DFT results

When Zn₅SeTe₄ (I4̄m2, #119) is calculated with Stillinger-Weber (force field) (remark: without LO-TO splitting), the top optical phonon is 304 cm-1.

We ran PET-MAD-S 1.6 (machine-learned potential) on Ga₃Al₃B₂As₈ (R3m, #160) (remark: without LO-TO splitting) and found that its top optical phonon is 652 cm-1.

We ran rigid-ion Morse (force field) on NaCl-type SrO (remark: without LO-TO splitting) and found that its top optical phonon is 298 cm-1. When SrO (Fm-3m) is measured, the highest zone-centre phonon is 224.2 cm⁻¹ (TO mode).

We ran PBEsol on Mg₄RhPd₂Au (R3̄m, #166) (remark: without LO-TO splitting) and found that its top optical phonon is 301 cm-1.

When LiK2BiBr6 (R-3) (on the lattice of LiK2BiCl6) is calculated with HSE06 (remark: without LO-TO splitting), the top optical phonon is 282 cm-1.

We ran PET-OMat-S+D3(BJ) (machine-learned potential) on Y₂H₂SeS₃ (Pm, #6) (remark: without LO-TO splitting) and found that its top optical phonon is 2572 cm-1.

We ran PET-OMAD-S (machine-learned potential) on BaSrAgBi (F-43m) (+4.5% biaxial strain in the (111) plane, other dimensions held) (remark: without LO-TO splitting) and found that its top optical phonon is 93 cm-1.

When Pt₇Ni (Fm3̄m, #225) (+2% biaxial strain in the (001) plane, other dimensions held) is calculated with MACE-MPA-0 (machine-learned potential) (remark: without LO-TO splitting), the top optical phonon is 178 cm-1.

When CdZnSi₂As₄ (I4̄, #82) (+1% biaxial strain in the (100) plane) is calculated with PBE0 (remark: without LO-TO splitting), the top optical phonon is 398 cm-1.

We ran PET-MAD-S 1.6 (machine-learned potential) on ZrAu₅Sb (P4/mmm, #123) (remark: without LO-TO splitting) and found that its top optical phonon is 164 cm-1.

When GeSi3 (I-42d) (-3% uniaxial strain along [100]) is calculated with MACE-MPA-0 (machine-learned potential) (remark: without LO-TO splitting), the top optical phonon is 411 cm-1. Experiment gives Si0.75Ge0.25 (diamond-type random alloy, Fd-3m) a highest zone-centre phonon of 502 cm⁻¹ (film, 300 K, Raman scattering).

When Zn₃CoN (P4/mmm, #123) (+1% uniaxial strain along [001]) is calculated with PBEsol (remark: without LO-TO splitting), the top optical phonon is 716 cm-1.